ScIn(PO4)2 (space group I-4m2) was studied in r2SCAN meta-GGA, where its volume equals 11 Å³/atom.
Within r2SCAN meta-GGA, Bi₃O₄Cl (space group I23) is found to have a volume of 19 Å³/atom. In experiments on Bi3O4Cl (C2/c), the volume is 18.66 Å³/atom (293 K, diffraction).
Within r2SCAN meta-GGA, CdZn₂Sn₃O₉ (space group P3c1) is found to have a volume of 12 Å³/atom.
Within r2SCANh, Ag₁₄BiIn₇Ga₆O₂₈ (space group P3̄) is found to have a volume of 14 Å³/atom.
Within HSEsol, ordered AgCd₂InTe₀.₂₅Se₃.₇₅ (space group Pm) is found to have a volume of 28 Å³/atom.
Li5Ni3N3 (space group P-62m) was studied in r2SCAN meta-GGA, where its volume equals 11 Å³/atom.
Th2Tc3CoSi4 (space group Ibam) was studied in r2SCAN meta-GGA, where its volume equals 17 Å³/atom.
Within r2SCAN+rVV10, Cs₄Bi₂O₅ (space group P1̄) is found to have a volume of 26 Å³/atom.
Ta3Nb2O11ClF (space group Cmcm) was studied in r2SCAN+D4, where its volume equals 15 Å³/atom.
BiGaO3 (space group P4mm) was studied in r2SCAN+rVV10, where its volume equals 13 Å³/atom.
Within HSE06 hybrid DFT, Ca₃La₂Si₄B₄O₂₀ (space group P1̄) is found to have a volume of 11 Å³/atom.
Ba₂In₂Ta₂O₉ (space group P3̄m1) was studied in r2SCAN meta-GGA, where its volume equals 14 Å³/atom.
V₄Ru₂Pt₃ (space group I4/mmm) was studied in r2SCAN meta-GGA, where its volume equals 14 Å³/atom.
Within HSE06 hybrid DFT, SrMn15TeS15 (space group R3m) is found to have a volume of 19 Å³/atom.
Li₂C₆(CO₃) (space group P3̄c1) was studied in r2SCAN+rVV10, where its volume equals 9 Å³/atom.
Within BEEF-vdW, HgMo₃Te₃ (space group P6₃/m) is found to have a volume of 34 Å³/atom.
Ca3AsN (space group Pnma) was studied in r2SCAN+rVV10, where its volume equals 21 Å³/atom. In the lab, Ca3AsN (Pnma) shows a volume of 21.59 Å³/atom (diffraction).
La5Ni11 (space group R3m) was studied in r2SCAN meta-GGA, where its volume equals 16 Å³/atom.
NiAs-type magnesium sulphide (space group P6₃/mmc) was studied in r2SCAN meta-GGA, where its volume equals 18 Å³/atom. Measurements on MgS (Fm-3m) find a volume of 17.61 Å³/atom (diffraction).
Within r2SCAN+rVV10, Pr₂Br₅ (space group P2₁/m) is found to have a volume of 31 Å³/atom.
Within HSE06 hybrid DFT, Ga8Ti7OsO28 (space group P1) is found to have a volume of 13 Å³/atom.
Within r2SCANh, Sr₅Cu₁₂HgSi₆Se₂₄ (space group C2) is found to have a volume of 24 Å³/atom.
Pb₃Ru₃O₁₀ (space group P3̄m1) was studied in r2SCAN meta-GGA, where its volume equals 13 Å³/atom.
Within r2SCAN meta-GGA, Sc₄ZrN₄ (space group I4/m) is found to have a volume of 13 Å³/atom.